crystal	space group	case	theory	remark	result	measured
aluminum arsenide(110) surface	-	10.1 Å film	PBE	-	E_vac − E_CBM 4.51 eV	AlAs (F-43m): electron affinity = 3.5 eV (approximate value)
sulvanite (Cu₃VS₄)	-	-	LDA	-	calculated band-gap energy 1.01 eV	band gap = 1.55 eV (powder, optical spectroscopy)
MgGeTiSnO₆	R3	-	HSE06	doubtful: it includes the strain energy of another functional's geometry	enthalpy of mixing ΔH_mix from the R3 end members MgGeSn₂O₆ and MgGeTi₂O₆ 2.080 meV atom⁻¹	-
Se₇S	I4/mmm	-	PET-OMat-S (machine-learned potential)	-	formation enthalpy 0.25 eV per atom	-
Sc3Cu2AuSi3	Amm2	-	PET-OMAD-S (machine-learned potential)	-	transverse acoustic velocity vT in polycrystalline form 3.424 km s⁻¹; Debye temperature from elastic constants 451.3 K	-
Au₃Bi(100) surface	Pmmn	4.6 Å film	MS2	doubtful: it includes the strain energy of another functional's geometry	E_surf 0.96 J/m²	-
Mn₂ZnS₃	Immm	-	PBEsol	not the ground state	magnetic moment 1.42 μ_B/atom	-
Ti₂CN	P4/mmm	neutral point defect V_{Ti} (next to 2 C and 4 N), 32-atom cell, from the pure elements	LDA	doubtful: it includes the strain energy of another functional's geometry	formation energy 6.08 eV	-
Cd₂HgZnTe₄	P3m1	point defect Bi_{Te} (next to 3 Hg and 1 Zn), 1 in 16	LDA	-	calculated ε(lowest unoccupied) − ε(highest occupied) 0.000 eV	-
SrGaAl₂As	P3m1	-	PBEsol	-	formation enthalpy -0.39 eV per atom	-
MgZnSe₂(112̄0) surface	P3m1	8.3 Å film	HSE06@PBE	-	E_vac − E_CBM 3.45 eV	-
MnSe	R-3m	Cl substituting for Se, 1 in 14	PBEsol	-	lattice parameter a 3.735 Å; lattice parameter c 9.182 Å; ⟨d⟩ from the doped site to its 6 NNs 2.805 Å; change in average atomic volume -0.454 %	-
InGa₅Al₂P₆Sb₂	Pm	-	PBEsol	-	average distance between In and its 4 nearest neighbours 2.635 Å; average distance between Ga and its 4 nearest neighbours 2.451 Å	-
HgCdTe₂	I4̄2d	-	PBE	doubtful: it includes the strain energy of another functional's geometry	formation enthalpy -0.29 eV per atom	-
TiWRuCu(110) surface	P4mm	4.4 Å film	r2SCAN	doubtful: it includes the strain energy of another functional's geometry	E_surf 2.03 J/m²	-
stannous oxide	Pmn2₁	2D sheet, 2 layers	HSE06@PBE	-	valence band maximum below the vacuum level 5.82 eV	SnO (P4/nmm): ionisation energy = 4.65 eV (film, p-type, measured in air, photoelectron spectroscopy in air)